Simulation summary

| compound | space group | system | theory | computed bandgap energy [eV] | expt. |
|---|---|---|---|---|---|
| CuNb2Sb3 | P-4m2 | +0.75% uniaxial strain along [001] | DFT (PBEsol) | 0.00 | - |
| KGaSbH | R3m | - | DFT (PBEsol) | 0.93 | - |
| Cs₃Rb₃Au₂Br₄ | C2/m | - | GW (G0W0 from HSE06) | 5.64 | - |
| Ti₃Se | Cmcm | lattice parameters set to Ti₃S values | DFT (PBEsol) | 0.00 | - |
| Sr₂Sb₂O₅ | C2/m | - | HISS | 2.90 | - |
| Mg2CdZn2Se5 | R3m | - | PBEsol0 | 2.91 | - |
| TiTaV2Ge2 | P4mm | - | DFT (LDA) | 0.00 | - |
| zincite (zinc monoxide) | - | biaxially strained by +2.4% in the (101̄0) plane | DFT (r2SCAN) | 1.12 | unstrained ZnO (wurtzite, P63mc): band gap 3.37 eV (bulk) |
| Hf₂Ge | I4/mcm | - | TM | 0.00 | band gap 0 eV (metallic, no gap) |
| Mg3N2 | R-3c | +1% uniaxial strain along [0001], other dimensions held | hybrid DFT (HSE06) | 2.27 | unstrained Mg3N2 (Ia-3): band gap 2.8 eV |
| InGa3PAs3 | R3m | +3% uniaxial strain along [1-100] | DFT (r2SCAN) | 0.28 | - |
| Ti₂ZnGa | P4/mmm | - | hybrid DFT (HSE06) | 0.00 | - |